{"compound": "AlSiCN", "space_group": "Pmc21", "method": "r2SCAN meta-GGA", "net spin moment [μ_B/atom]": 0.00}
{"compound": "Ta2Mo4C3N3", "space_group": "P-62m", "system": "spin-orbit: if heavy", "method": "Ziman's formula (on r²SCAN's electron-phonon coupling, with PBEsol's spin-orbit correction)", "(1/ρ)(dρ/dT) of the phonon-limited resistivity at 300 K in r2SCAN with any SOC correction [% per K]": 0.455}
{"compound": "Hg3Tl4Pb", "space_group": "Im-3m", "method": "r²SCAN, intrinsic part, bands filled at 300 K", "σSH (r2SCAN) [ħ/e S/cm]": -121, "collinear spin Hall conductivity from r2SCAN with spins parallel to the spin current [ħ/e S/cm]": 0}
{"compound": "Bi3NbO7", "space_group": "P-1", "system": "(110) facet", "method": "r2SCAN meta-GGA", "surface formation energy [J/m²]": 0.40}
{"compound": "V2O5", "space_group": "P4/nmm", "expt.": "V2O5 (Pmmn): smallest direct gap 2.3 eV (powder, diffuse reflectance), density 3.35 g/cm³ (298 K)", "method": "HSE06 hybrid DFT", "calculated Eg (direct) [eV]": 2.58, "density ρ [g/cm^3]": 3.08, "decomposition energy (negative if stable) [meV/atom]": 33}
{"compound": "LiAlGe6", "space_group": "P-1", "system": "(10-1) facet", "method": "r²SCAN+rVV10", "surface formation energy [J/m²]": 1.11}
{"compound": "KBaSr2Ca4Nb8O24", "space_group": "Pmmm", "method": "r2SCAN meta-GGA", "net spin moment [μ_B/atom]": 0.00}
{"compound": "Mg2GeO4 (magnesium orthogermanate)", "space_group": "I-42d", "method": "r2SCAN meta-GGA", "E_form [eV atom⁻¹]": -2.49}
{"compound": "K2SrTe", "space_group": "I4/mmm", "method": "r²SCAN+rVV10", "remark": "the magnetic order is undecided", "net spin moment [μ_B/atom]": 0.07}
{"compound": "Li2Cu4AlSi", "space_group": "P4/mmm", "method": "r2SCAN meta-GGA", "lowest plasma energy Ep over electric-field directions [eV]": 7.08, "intermediate principal plasma energy normalized to the largest": 1, "flat-surface absorptance averaged over the solar spectrum [%]": 26, "visible light transmittance of a film 10 nm thick [%]": 63, "plasmonic FOM (−Re ε/Im ε) at 633 nm": 2.36, "optical reflectance for 633 nm light [%]": 79}
{"compound": "K2TlGaSn4", "space_group": "Cc", "system": "temperature: 600, bands: hse06, carriers: holes, doping: 19", "method": "AMSET without the carriers' screening of phonons (r²SCAN's bands fitted to HSE06's, with spin-orbit coupling)", "Seebeck coefficient calculated with AMSET at 600 K and a hole concentration of 10¹⁹ cm⁻³ [μV/K]": 338, "AMSET power factor S²σ at optimal hole doping at 600 K [μW/(cm K²)]": 46.5, "(S²σ)_max for hole doping along the highest-PF axis (AMSET, T = 600 K) [μW/(cm K²)]": 71.6, "p-type power factor anisotropy at 600 K (AMSET, best-axis peak over worst-axis value at the same doping)": 2.4, "peak p-type ZT at 600 K with an assumed lattice thermal conductivity": 1.35}
{"compound": "Tl2Ni3IrTe6", "space_group": "P-3m1", "method": "r²SCAN+rVV10", "shear modulus G [GPa]": 26, "Young modulus [GPa]": 65}
{"compound": "Ti3MoC4", "space_group": "R-3m", "method": "r2SCAN meta-GGA", "density ρ [g/cm^3]": 5.91, "decomposition energy (negative if stable) [meV/atom]": 7, "cohesive energy of the solid [eV atom⁻¹]": 7.08, "total density of states (TDOS) at EF [per eV per atom]": 0.11}
{"compound": "ZnSb2O4", "space_group": "P42/mbc", "system": "temperature: 300", "method": "r2SCAN meta-GGA", "lattice thermal conductivity along the c axis at 300 K (BTE, r2SCAN) [W/m-K]": 2.67}
{"compound": "Li2HfTiRhIrGeSi", "space_group": "R3m", "method": "r²SCANh", "calculated Eg (direct) [eV]": 2.18, "density ρ [g/cm^3]": 9.46, "decomposition energy (negative if stable) [meV/atom]": 13}
{"compound": "Lu2Mo4O15", "space_group": "P21/c", "method": "r2SCAN meta-GGA", "a-axis lattice thermal conductivity at 300 K (r2SCAN, phonon BTE) [W/m-K]": 1.30, "phonon thermal conductivity along b at 300 K from r²SCAN Boltzmann transport calculations [W/m-K]": 1.37, "lattice thermal conductivity along the c axis at 300 K (BTE, r2SCAN) [W/m-K]": 1.03, "phonon mean free path at which the normalized cumulative κL reaches 0.5 (BTE with r2SCAN, T = 300 K) [nm]": 14.6, "isotope-pure κph at T = 300 K, averaged over directions (BTE, r2SCAN) [W/m-K]": 1.23, "four-phonon scattering fraction for heat-carrying modes at 300 K from the Boltzmann transport equation with r2SCAN [%]": 31.3}
{"compound": "tetragonal spinel Cu2GeO4", "method": "r²SCAN+U", "net spin moment [μ_B/atom]": 0.00}
{"compound": "Na3Li3Lu4O9", "space_group": "Cm", "system": "(010) facet", "method": "r2SCAN meta-GGA", "surface formation energy [J/m²]": 1.58}
{"compound": "Sc3Hf3Os4Ir2", "space_group": "P-3m1", "method": "r2SCAN meta-GGA", "volume [Å3/atom]": 16.8}
{"compound": "Zn2CrSe3", "space_group": "Imm2", "method": "r2SCAN meta-GGA", "net spin moment [μ_B/atom]": 0.67}
{"compound": "Tl4TiSnO6", "space_group": "P-1", "method": "r²SCAN+U", "shear modulus G [GPa]": 19, "Young modulus [GPa]": 49}
{"compound": "Ca2OBr2", "space_group": "P21/m", "method": "r2SCAN meta-GGA", "calculated band gap [eV]": 4.62}
{"compound": "LaAlTeO6", "space_group": "P6322", "method": "a learned potential, quasi-harmonic to first order, on a structure that the potential relaxed and DFT didn't", "direction-averaged linear CTE at 300 K (MLIP) [10⁻⁶/K]": 4.7, "linear thermal expansivity α averaged over 300–1000 K with a machine-learned force field [10⁻⁶/K]": 6.1, "Grüneisen parameter γ at 300 K (MLIP)": 0.93, "thermal pressure coefficient αK_T at 300 K (MLIP) [MPa/K]": 2.13, "αa(300 K) from a machine-learned interatomic potential [10⁻⁶/K]": 5.5, "b-axis CTE at 300 K (ML potential) [10⁻⁶/K]": 5.5}
{"compound": "ScMo2O6N", "space_group": "Pa-3", "method": "r2SCAN meta-GGA", "E_form [eV atom⁻¹]": -2.28}
{"compound": "Sr3Fe2O5Cl2", "space_group": "I4/mmm", "method": "r²SCAN+U", "net spin moment [μ_B/atom]": 0.00}
{"compound": "In3AlP4", "space_group": "P-43m", "method": "r2SCAN meta-GGA", "E_form [eV atom⁻¹]": -0.46}
{"compound": "ScIr3Te2", "space_group": "P-3m1", "method": "r²SCAN+D4", "density ρ [g/cm^3]": 12.51, "decomposition energy (negative if stable) [meV/atom]": 575, "total density of states (TDOS) at EF [per eV per atom]": 0.53}
{"compound": "CuPt-ordered InGaAs2", "space_group": "R3m", "method": "r²SCAN+rVV10", "density ρ [g/cm^3]": 5.49, "decomposition energy (negative if stable) [meV/atom]": 34, "cohesive energy of the solid [eV atom⁻¹]": 3.32}
{"compound": "tetragonal BaTiO3", "space_group": "P4mm", "expt.": "smallest direct gap 3.13 eV (tetragonal, single crystal, 298 K, from k^2 extrapolation, optical absorption edge)", "method": "HSE06 hybrid DFT", "calculated Eg (direct) [eV]": 3.77}
{"compound": "AlAsO4 (aluminum arsenate)", "space_group": "I41md", "system": "compare: structure", "expt.": "AlAsO4 (P3121): volume 13.61 Å³/atom (173 K, diffraction), formation enthalpy -1431.1 kJ/mol, or -2.4721 eV/atom (298.15 K)", "method": "DFT-LDA", "V_LDA [Å3/atom]": 8.80, "LDA-calculated formation enthalpy ΔHf at 0 K [eV atom⁻¹]": -2.343}
{"compound": "CaHf4TiCo4NiSb6", "space_group": "P3m1", "method": "HSE06 hybrid DFT", "remark": "without spin-orbit coupling", "calculated band gap [eV]": 0.09}
{"compound": "Tl2CdTe2", "space_group": "Ibam", "method": "r²SCANh", "net spin moment [μ_B/atom]": 0.00}